Computed values

[DFT (LDA)] ScAl2B2N5 [R3m]: conduction-band effective mass = 2.04 m_0
[RPBE] HfZrGe2O8 [Pm] (remark: doubtful): conduction-band effective mass = 1.50 m_0
[DFT (PBEsol)] TiZr4O10 [I4/mmm, tetragonal] (remark: doubtful): conduction-band effective mass = 1.42 m_0
[DFT (PBE)] 8H-ZnS [P63mc]: conduction-band effective mass = 0.18 m_0 [experiment: ZnS (F-43m): electron mass 0.2 m_e (infrared cyclotron resonance in pulsed fields)]
[DFT (LDA)] CsCaHfNbO6 [F-43m, cubic]: conduction-band effective mass = 0.48 m_0
[DFT (PBE)] LiBiI4 [Imma, orthorhombic], (001) in-plane biaxial strain of -1%: conduction-band effective mass = 0.39 m_0
[DFT (PBEsol)] Zn2SnGeO6 [R3], +1.6% biaxial strain in the (10-10) plane: conduction-band effective mass = 0.19 m_0
[DFT (PBEsol)] NaLiBr2 [P4/mmm, tetragonal]: conduction-band effective mass = 0.32 m_0
[DFT (PBEsol)] tungsten disulfide (WS2), two-dimensional crystal, -1% equibiaxial in-plane strain: conduction-band effective mass = 0.63 m_0
[DFT (r2SCAN)] columbite-type tin dioxide, P = 6 GPa: conduction-band effective mass = 0.22 m_0 [experiment: SnO2 (P42/mnm) at ambient pressure: electron mass 0.3 m_e (density-of-states)]
[r²SCAN+rVV10] Ge2SeTe [Pmn21]: conduction-band effective mass = 0.32 m_0
[GLLB-SC] HfZr3O8 [Pmm2, orthorhombic], uniaxial strain ε = -2.4% along [010]: conduction-band effective mass = 1.10 m_0
[TPSS] rock-salt sodium hydride, uniaxial strain ε = +2.4% along [001]: conduction-band effective mass = 0.49 m_0
[DFT (r2SCAN)] Al4P2AsSb [Pmm2, orthorhombic], (010) in-plane biaxial strain of -1%: conduction-band effective mass = 0.27 m_0
[LAK] InAlN2 [Cm, monoclinic], uniaxial strain ε = +3.6% along [010]: conduction-band effective mass = 0.21 m_0
[DFT (PBE)] Si3Ge7 [Cm, monoclinic] (remark: doubtful): conduction-band effective mass = 0.13 m_0
[revPBE] Li2MgSi2O6 [R-3, rhombohedral]: conduction-band effective mass = 0.46 m_0
[revPBE] Al2GeSiO7 [Cm, monoclinic]: conduction-band effective mass = 0.45 m_0
[DFT (PBE)] Sn3PtS7Se [R3m, rhombohedral], uniaxial strain ε = +0.5% along [0001] (remark: doubtful): conduction-band effective mass = 0.51 m_0
[DFT (LDA)] Sc2InAl3Mg3O12 [Cm, monoclinic]: conduction-band effective mass = 0.42 m_0
[DFT (r2SCAN)] zirconium germanate (ZrGeO4) [P-4m2, tetragonal]: conduction-band effective mass = 0.29 m_0
[DFT (LDA)] BaCaF2Cl2 [R-3m, rhombohedral]: conduction-band effective mass = 0.90 m_0
[revPBE] fluorite magnesium fluoride [Fm-3m, cubic]: conduction-band effective mass = 0.50 m_0
[DFT (PBEsol)] rutile nickel fluoride, (001) in-plane biaxial strain of -0.8%: conduction-band effective mass = 2.13 m_0